Sn₂CoCu₄S₇ (space group No. 5) by HSE06 (remark: not the ground state) → volume 20 Å³/atom
MoTi₂Ge₆ (space group No. 21), ε_biax = +1% in the (001) plane by HSE06 → volume 16 Å³/atom
In₂Te₅ (diindium pentatelluride) (space group No. 12) by PBEsol → volume 31 Å³/atom; vs lab value: In2Te5 (C2/c): volume = 35.19 Å³/atom (diffraction)
ordered GdTa₀.₅Nb₀.₅O₄ (space group No. 3) by SevenNet-0 (machine-learned potential) → volume 13 Å³/atom
CBrN (space group No. 129), at 1.5 GPa by LDA → volume 18 Å³/atom
MgHg2Te3 (space group Cmc21) by r2SCAN → volume 35 Å³/atom
ordered Hg₀.₅Zn₀.₅Te (space group No. 6) by r2SCAN → volume 32 Å³/atom
CaCdZnSi2 (space group I-4m2) by PBEsol → volume 19 Å³/atom
ordered Sr₂AsCl₀.₅Br₀.₅ (space group No. 2), at 1.5 GPa by PBEsol → volume 29 Å³/atom
Mn4CuTe8 (space group F-43m) by HSE06 → volume 27 Å³/atom
CoSr₂SbO₆ (space group No. 87) by r2SCAN-L (remark: not the ground state) → volume 13 Å³/atom
In5AlAs2P4 (space group P1), +0.5% biaxial strain in the (010) plane by HSE06 → volume 26 Å³/atom
C28H15N5 (space group P-1), at 2 GPa by LDA → volume 9 Å³/atom; vs lab value: C28H15N5 (P-1) at ambient pressure: volume = 10.91 Å³/atom (293 K, diffraction)
Sn₂BaTe₃ (space group No. 164) by r2SCAN → volume 36 Å³/atom
rutile magnesium fluoride (space group No. 136) by PBEsol → volume 11 Å³/atom; vs lab value: volume = 10.87 Å³/atom (diffraction)
Al₂Ca₂Te₅ (space group No. 164) by MACE-MPA-0+D3(BJ) (machine-learned potential) → volume 32 Å³/atom